{"compound": "ScSb (scandium antimonide)", "space_group": "P2_13", "method": "optB88-vdW", "remark": "doubtful: the gap is so narrow that the bands may be crossed or inverted", "theoretical smallest direct gap [eV]": 0.360}
{"compound": "Ti4SnSiC2", "space_group": "P-6m2", "system": "-0.5% uniaxial strain along [11-20]", "method": "r²SCAN", "theoretical band gap [eV]": 0.00}
{"compound": "V4PbC2As", "space_group": "P-6m2", "method": "HSE06", "remark": "without LO-TO splitting", "highest zone-center phonon frequency [cm-1]": 659}
{"compound": "MnGe (manganese germanide)", "space_group": "P6/mmm", "method": "r²SCAN", "bulk modulus [GPa]": 127, "measured": "MnGe (cubic B20, P213): bulk modulus 106 GPa (powder, neutron diffraction under pressure)"}
{"compound": "Ag2InAsSe4", "space_group": "I-4", "method": "r²SCAN", "volume [Å³/atom]": 28.1}
{"compound": "Ti3Nb3Ge4 (titanium niobium germanide)", "space_group": "Amm2", "system": "+1% biaxial strain in the (001) plane", "method": "BEEF-vdW", "volume [Å³/atom]": 16.7}
{"compound": "CrRh3", "space_group": "Pm-3m", "system": "+3.6% uniaxial strain along [111]", "method": "LDA", "net magnetic moment [μB/atom]": 0.31}
{"compound": "Sn4S7Te", "space_group": "P3m1", "method": "HSE06", "remark": "doubtful: the cells may differ in a second way, such as a distortion that only some of them made, so their differences needn't come from the stated change", "theoretical band gap [eV]": 0.00}
{"compound": "LaFe2Zn2C", "space_group": "P4/mmm", "method": "GGA-PBEsol", "density of states within about 0.2 eV of the Fermi level [states/eV per atom]": 0.759, "spin polarisation near the Fermi level [%]": -14.21, "largest spin moment on one atom [μB]": 0.119}
{"compound": "AgCuAlInSe4", "space_group": "I-4", "method": "r2SCAN+D3(BJ)", "theoretical band gap [eV]": 0.38}
{"compound": "PbTi3O7 (lead titanium oxide)", "space_group": "P2_1/m", "system": "-2% uniaxial strain along [100]", "method": "PET-MAD-S 1.6 (machine-learned potential)", "volume [Å³/atom]": 12.0}
{"compound": "rock-salt CdTe", "space_group": "Fm-3m", "method": "SCAN", "density of states within about 0.2 eV of the Fermi level [states/eV per atom]": 0.439, "mean Fermi velocity [10⁵ m/s]": 5.440}
{"compound": "In3S4 (indium sulfide)", "space_group": "C2/m", "method": "revTPSS", "density of states within about 0.2 eV of the Fermi level [states/eV per atom]": 0.173}
{"compound": "V-Al compound V5Al", "space_group": "C2/m", "method": "r²SCAN", "density [g/cm³]": 5.728, "mean distance to the nearest neighbour [Å]": 2.515, "lattice constant a [Å]": 9.202, "lattice constant b [Å]": 3.122, "lattice constant c [Å]": 5.881, "β of the conventional cell [°]": 104.8}
{"compound": "MoReIrGe", "space_group": "F-43m", "method": "GGA-PBEsol", "formation energy [eV/atom]": 0.24}
{"compound": "RbCaClBr2", "space_group": "Cmcm", "method": "GGA-PBEsol", "lowest optical phonon at the zone centre (negative if imaginary) [cm⁻¹]": 40.92}
{"compound": "SeOCl2", "space_group": "P21/m", "system": "at 2 GPa", "method": "r2SCAN+D3(BJ)", "volume [Å³/atom]": 21.6}
{"compound": "LiO (lithium oxide)", "space_group": "Fm-3m", "method": "r²SCAN", "formation energy [eV/atom]": -1.01, "measured": "Li2O2 (P63/mmc): formation enthalpy -151.7 kcal/mol (298 K)"}
{"compound": "Pu-Bi-Pb compound Pu4BiPb3", "space_group": "Pm-3m", "method": "v2-sregTM", "remark": "not the ground state", "net magnetic moment [μB/atom]": 2.62}
{"compound": "ordered CrSb0.25P1.75", "space_group": "P1", "system": "at 10 GPa", "method": "HSE06", "density of states within about 0.4 eV of the Fermi level [states/eV per atom]": 0.166}
{"compound": "Ga2Te2ClBr", "space_group": "Cm", "system": "on the lattice of Al2Te2ClBr", "method": "revM06", "theoretical band gap [eV]": 3.48}
{"compound": "Li2BaSiO4", "space_group": "I-42m", "system": "-1% biaxial strain in the (100) plane", "method": "r²SCAN", "onset of strong absorption (10 per μm) [eV]": 6.726, "reflectance at 589 nm [%]": 7.579, "refractive index at 589 nm": 1.760, "extinction coefficient at 589 nm": 0.000, "refractive index at 193 nm": 2.165, "extinction coefficient at 193 nm": 0.078}
{"compound": "Ti2InN (titanium indium nitride)", "space_group": "R3m", "system": "-1.5% biaxial strain in the (11-20) plane", "method": "GGA-PBEsol", "volume [Å³/atom]": 13.8}
{"compound": "Rh5Fe", "space_group": "P4/mmm", "method": "PBEsol+DMFT", "largest lasting moment of a d shell in the paramagnet [μB]": 2.040, "largest instantaneous moment of a d shell [μB]": 2.551}